Simulation summary

rock-salt CsCl (Fm-3m) by SevenNet-0 (machine-learned potential) -> volume 42.8 Å³ per atom; vs measured: volume = 43.24 Å³/atom (diffraction)
rhombohedral CdGaPTe (R3m) by MS-PBEl -> volume 27.1 Å³ per atom
tetragonal Nb₃Al₂ (P4/mbm), P = 10 GPa by PBEsol -> volume 15.9 Å³ per atom
tetragonal CsNa₂VSe₄ (I-42m) by PBEsol -> volume 30.9 Å³ per atom
NaAu3HfTe4 (P-43m), +2.4% biaxial strain in the (001) plane by PBEsol -> volume 30.7 Å³ per atom
cubic Zr₆CuSn (Pm-3), [111] axis strained uniaxially by -1% by SevenNet-l3i5 (machine-learned potential) -> volume 21.1 Å³ per atom
WReS2Te2 (P-3m1) by r2SCAN+D3(BJ) -> volume 20.8 Å³ per atom
B2 PdAl (Pm-3m), [111] axis strained uniaxially by -1% by r²SCAN -> volume 14.1 Å³ per atom
Pb3Hg2S5 (I4/mmm) by r2SCAN+rVV10 -> volume 24.2 Å³ per atom
rhombohedral Na₄CdAs₂ (R-3m), biaxial ε∥ = +2.4%, (0001) plane by optB88-vdW -> volume 29.4 Å³ per atom
In4AlN5 (Cm) by HSE06 -> volume 14.3 Å³ per atom
monoclinic Bi₄SnTe₄ (C2/m) by r²SCAN -> volume 35.7 Å³ per atom
rhombohedral WCl₆ (R-3) by r2SCAN+rVV10 -> volume 24.8 Å³ per atom; vs measured: volume = 25.50 Å³/atom (diffraction)
monoclinic RbZn₂I₅ (C2) by SOGGA -> volume 38.8 Å³ per atom
triclinic ZnGa₂S₂TeSe (P1), [001] axis strained uniaxially by -0.8% by PBEsol -> volume 23.6 Å³ per atom
monoclinic Ni₅AuAgIn₅ (Cm) by SevenNet-l3i5 (machine-learned potential) -> volume 18.2 Å³ per atom
orthorhombic Co₃Pd₄Ni (Pmm2) by EAM (force field) -> volume 13.2 Å³ per atom
monoclinic Nb₂V₂Pt (Pm), Pm-ordered, unlike-pair fraction 52% by PBEsol -> volume 15.1 Å³ per atom
rhombohedral ZrSn₂S₆ (R-3) by HSE06+D3(BJ) -> volume 21.9 Å³ per atom
CuWO3F2 (P21/m) by PBEsol -> volume 12.7 Å³ per atom
rhombohedral BaSrPBr (R3m) by N12 -> volume 33.6 Å³ per atom
trigonal TaW₃S₅Te₃ (P3m1) by r2SCAN+D3(BJ) -> volume 20.9 Å³ per atom
orthorhombic La₄ZnPdN₄ (Cmmm) by SevenNet-0 (machine-learned potential) -> volume 18.3 Å³ per atom
monoclinic Fe₂PtPd₄Ni₅ (Pm), biaxial ε∥ = +0.75%, (001) plane by MACE-MPA-0 (machine-learned potential) -> volume 13.3 Å³ per atom
cubic perovskite BaTiO₃ by HSE06 -> volume 12.6 Å³ per atom; vs measured: volume = 12.87 Å³/atom (diffraction)
trigonal Cd₅BeS₃Se₃ (P3m1) by r²SCAN -> volume 25.3 Å³ per atom
In6NSb5 (Pmmm) by r²SCAN -> volume 25.4 Å³ per atom
orthorhombic Pd₃Pt₃NiSn (Amm2) by SevenNet-l3i5 (machine-learned potential) -> volume 15.6 Å³ per atom
cubic ordered Ta₀.₇₅Nb₀.₂₅Co₂Ga (Pm-3m), ferromagnetic by PBEsol -> volume 12.7 Å³ per atom
tetragonal In₂GeTe₄ (I-4m2) by PET-OMat-S (machine-learned potential) -> volume 31.6 Å³ per atom
rhombohedral CrB₂ (R-3m), biaxial ε∥ = -2.4%, (10-10) plane by SevenNet-0 (machine-learned potential) -> volume 7.8 Å³ per atom; vs measured: unstrained CrB2 (P6/mmm): volume = 7.82 Å³/atom (diffraction)
hexagonal Nb₂PbC (P6₃/mmc) by OFR2 -> volume 16.3 Å³ per atom